compound, space group, case, functional, remark, result, measured
tetragonal GaAl4As2Sb3, I-4m2, -, r2SCAN+D4, -, "theoretical direct gap Eg,dir 1.196 eV", -
tetragonal HfTiRh6, P4/mmm, under biaxial strain of -2.4% in the (001) plane, hybrid DFT (HSE06), -, theoretical bandgap 0.0 eV, -
tetragonal carbon disulfide, P4_2/mnm, 0.5 GPa, DFT (LDA), without LO-TO splitting, highest optical phonon frequency at Γ 1526 cm-1, CS2 (Cmce) at ambient pressure: highest zone-centre phonon = 1530 cm⁻¹ (ATR infrared)
rhombohedral NbTiCo10, R-3, -, SevenNet-l3i5 (machine-learned potential), -, K0 156 GPa, -
monoclinic Na2InNiF8, P2/m, with the lattice vectors of Ag2InNiF8, rev-vdW-DF2, -, largest on-site spin moment 0.799 μ_B, -
orthorhombic Ca2CdAsBi, Cmc2_1, -, DFT (r2SCAN), -, me* 0.35 m_e, -
orthorhombic Sc5Sb, Cmmm, -, DFT (r2SCAN), -, average DOS within approximately ±0.2 eV of the Fermi level 1.521 states/eV per atom, -
CsRbPtH4, I-4m2, -, PET-OMat-S (machine-learned potential), -, elastic stiffness c44 5.12 GPa; Voigt-Reuss-Hill Poisson ratio ν_VRH 0.294; longitudinal wave velocity of the polycrystalline aggregate 2.185 km s⁻¹; S-wave velocity of the polycrystalline material 1.179 km s⁻¹; ΘD (elastic) 137.2 K, -
Ta4V5, I4/mmm, -, DFT-PBEsol, -, elastic stiffness c33 286.1 GPa; elastic stiffness c44 36.78 GPa; Voigt-Reuss-Hill Poisson ratio ν_VRH 0.389; longitudinal wave velocity of the polycrystalline aggregate 4.686 km s⁻¹; S-wave velocity of the polycrystalline material 1.994 km s⁻¹; ΘD (elastic) 271.5 K, -
rhombohedral iron(III) bromide, R-3, 2 GPa, HISS, -, "theoretical direct gap Eg,dir 2.996 eV; largest on-site spin moment 4.134 μ_B", "FeBr3 (R-3) at ambient pressure: ordered moment = 4.9 μB (single crystal, for Fe, 4.8 K, single-crystal neutron diffraction)"
AuIn3P2Te2, P-4m2, -, DFT (LDA), without LO-TO splitting, highest optical phonon frequency at Γ 308 cm-1, -
HfZrIn6, P4/nmm, -, DFT (r2SCAN), -, average DOS within approximately ±0.4 eV of the Fermi level 0.291 states/eV per atom, -
Fe2Ru9Cu, P4/mmm, "+1.5% biaxial strain in the (001) plane, other dimensions held", DFT (r2SCAN), doubtful, average DOS within approximately ±0.4 eV of the Fermi level 1.004 states/eV per atom; DOS spin polarization near EF -7.04 %; largest on-site spin moment 2.799 μ_B; strain-induced change in total energy 8.593 meV per atom; average of the two in-plane principal stresses (tension taken as positive) 7.294 GPa, -
orthorhombic Zn2Cd2S2SeTe, Amm2, -, DFT-PBEsol, -, enthalpy of formation -0.6 eV/atom, -
Pd3Ga7, Im-3m, -, LAK, doubtful, average DOS within approximately ±0.4 eV of the Fermi level 0.248 states/eV per atom, -
cubic ScMn2, Fd-3m, -, HISS, doubtful; without LO-TO splitting, highest optical phonon frequency at Γ 212 cm-1, -
AuAg, P4/nmm, -, HSEsol, doubtful: it includes the strain energy of another functional's geometry, energy relative to the P21/m phase 43.54 meV per atom, -
triclinic C16H22Br6F2N2Sn, P-1, -, DFT (LDA), -, "theoretical direct gap Eg,dir 2.086 eV", optical gap = 2.58 eV
Sr2TiRuO6, I4/mmm, -, DFT-PBEsol, -, volume per atom 12 Å^3/atom, -
monoclinic Ca2ZnSb2, C2/m, -, SG4, -, average DOS within approximately ±0.2 eV of the Fermi level 0.199 states/eV per atom, -
hexagonal TaPd2Al, P6_3/mmc, -, DFT-PBEsol, -, volume per atom 16 Å^3/atom, -
HfSn2Te6, C2/m, -, r2SCAN+D3(BJ), -, a-axis length 15.12 angstrom; unit cell dimension b 3.993 angstrom; unit-cell edge length c 9.908 angstrom; density 6.751 g cm⁻³; nearest-neighbor distance averaged over all atoms 2.899 angstrom; conventional unit cell angle β 103.7 deg, -
cubic NbIr2, Fd-3m, -, DFT-PBEsol, -, volume per atom 16 Å^3/atom, -
tetragonal ZnSnBi2, P4/mmm, -, PET-OMat-S (machine-learned potential), -, volume per atom 27 Å^3/atom, -
orthorhombic Co9Cu5, Amm2, -, MEAM (force field), -, volume per atom 11 Å^3/atom, -
KVCl6, F-43m, -, DFT-PBEsol, doubtful, orientationally averaged effective hole mass (harmonic average) 1.502 m_e, -
orthorhombic BaAgCuSe2, Cmme, -, TM, -, enthalpy of formation -0.9 eV/atom, -
C18H18Cl2N2O2, P-1, "-3% biaxial strain in the (010) plane, other dimensions held", r2SCAN+rVV10, -, orientationally averaged effective hole mass (harmonic average) 2.542 m_e; strain-induced change in total energy 1.778 meV per atom; average of the two in-plane principal stresses (tension taken as positive) -1.166 GPa, -
Co2NiSn, P4/mmm, -, HSEsol, -, theoretical bandgap 0.0 eV, -
tetragonal ThCuNO, P4/nmm, -, MACE-MPA-0 (machine-learned potential), -, elastic stiffness c11 196.0 GPa; elastic stiffness c12 89.15 GPa; elastic stiffness c13 98.10 GPa; elastic stiffness c33 265.9 GPa; elastic stiffness c44 -119.3 GPa, -
Ca2FePbO6, I4/m, -, hybrid DFT (HSE06), not the ground state, magnetic moment per atom 0.4 μ_B/atom, -
anti-ThCr2Si2-type Dy2BiO2, -, 2.5 GPa, EV93, -, magnetic moment per atom 2.0 μ_B/atom, -